First-principles data

HSE06 gives α-magnesium silver antimonide (temperature: 300) a share of the heat-carrying phonons' scattering that is by four-phonon collisions at 300 K by the Boltzmann equation in HSE06 of 26.2 % and a free path beyond which half of the heat is carried at 300 K by the Boltzmann equation in HSE06 of 6.5 nm.
r²SCAN gives the copper nickel oxide CuNi3O7 (space group P-1, triclinic) a largest atomic moment of 0.57 μB and a magnetisation of 0.00 T.
r²SCAN predicts that OsB (space group P-6m2) has a width of the clear window above the lowest plasmon of 0.00 eV, a width of the hyperbolic range of photon energy of 0.00 eV, a chroma C* of 8, a lightness L* of 66, a redness a* of -2 and a yellowness b* of -8.
HSE06 gives Al2TeO6 (space group P-31m, trigonal) a calculated band gap of 3.6 eV.
r2SCAN+U, quasi-harmonic to first order predicts that CuRhO2 (space group P63/mmc) has a thermal expansion along c at 300 K by r2SCAN+U of 3.4 10⁻⁶/K.
PBEsol+U gives Ti3Mn5GeO18 (space group Cm, monoclinic) an electronic permittivity of 7.72, a lowest optical vibration at Γ of 127 cm⁻¹, a highest vibration at Γ, with the longitudinal shift of 794 cm⁻¹, a static birefringence of 1.15 and a lowest polar vibration of 127 cm⁻¹.
r2SCAN+rVV10 gives AgRhS2 (space group P3m1) a formation energy of -0.4 eV per atom.
r²SCAN gives the titanium aluminum oxide Ti2AlO (space group P6_3/mmc, hexagonal) a magnetic moment of 0.0 μB per atom.
r²SCAN predicts that BeWN2 (space group R3m) has a formation energy of -0.9 eV per atom.
r²SCAN gives Ta2Ba3Si2N8 (space group Pca2_1, orthorhombic) a magnetic moment of 0.0 μB per atom.
r²SCAN gives the (110) surface of Ag3Sn2Si3P6 (space group I-43m) a surface energy of 1.0 J/m².
r²SCAN predicts that Ti3In (space group Pm-3n) has a spin polarisation of the current, negative for the minority spin of 0.00 %, a lowest plasma frequency of any direction of 1.98 eV, a highest plasma frequency of any direction of 1.98 eV, a resistivity times mean free path of 21.4 10⁻¹⁶ Ω m², a resistivity times mean free path, along the best axis of 21.4 10⁻¹⁶ Ω m² and a resistivity times mean free path, along the worst axis of 21.4 10⁻¹⁶ Ω m².
PBE0 predicts that WO3 (space group Cc) has a formation energy of -2.1 eV per atom. As measured, WO3 (yellow, P21/c) has a formation enthalpy of -200.8 kcal/mol (298 K).
HSE06+D3 gives copper aluminum ditelluride (space group I-42d, tetragonal) a static dielectric constant of 9.
r²SCAN gives Al2MgSiAs4 (space group P-42m, tetragonal) a volume of 23 Å³ per atom.
r2SCAN+rVV10 gives Y2Ca2LiAsS4 (space group C2/m, monoclinic) a bulk modulus of 61 GPa.
r2SCAN+rVV10 gives Al2MgSiP4 (space group Pmn2_1, orthorhombic) (temperature: 300, grain: 20) a lattice thermal conductivity along c at 300 K by the Boltzmann equation in r2SCAN of 34.75 W/(m K).
r2SCAN+U predicts that Ca10Cr4O17(PO4)2 (space group P1) has a volume of 13 Å³ per atom.
r²SCAN predicts that the (210) facet of MgPt2Be2 intermetallic (space group P4/mbm, tetragonal) has a surface energy of 1.6 J/m².
rev-vdW-DF2 predicts that dihafnium nitride (space group R-3m, rhombohedral) has a density of 13.34 g/cm³, an energy above competing phases of 81 meV/atom and a states at Fermi level of 0.76 per eV per atom.
Boltzmann equation in PET-OMat, on a structure that the potential relaxed and DFT didn't gives ZnNi3O4 (space group Pm-3m) (temperature: 300) a mean lattice thermal conductivity at 300 K by the Boltzmann equation in a learned potential of 23.10 W/(m K), a lattice thermal conductivity in its best direction at 300 K by the Boltzmann equation in a learned potential of 23.10 W/(m K), a lattice thermal conductivity in its worst direction at 300 K by the Boltzmann equation in a learned potential of 23.10 W/(m K), a ratio of the best direction's lattice thermal conductivity to the worst's at 300 K by the Boltzmann equation in a learned potential of 1.00, a mean lattice thermal conductivity with one isotope of each element at 300 K by the Boltzmann equation in a learned potential of 23.46 W/(m K) and a mean width of the phonons, as a share of their frequency, at 300 K by the Boltzmann equation in a learned potential of 3.20 %.
HSE06 gives germanium diiodide (space group P6_3/mmc, hexagonal) a calculated least direct gap of 2.81 eV. Experiment gives GeI2 (P-3m1) a band gap of 2.59 eV (optical measurement).
r2SCAN, quasi-harmonic to first order gives CrNi (space group P4/mmm) a mean linear thermal expansion at 300 K by r2SCAN of 11.7 10⁻⁶/K, a mean linear thermal expansion from 300 to 1000 K by r2SCAN of 12.5 10⁻⁶/K, a mean Grüneisen parameter at 300 K by r2SCAN of 1.60 and a thermal pressure coefficient at 300 K by r2SCAN of 5.31 MPa/K.
r²SCAN gives the (100) facet of ErZr2TaRu4 intermetallic (space group P4/mmm, tetragonal) a surface energy of 2.2 J/m².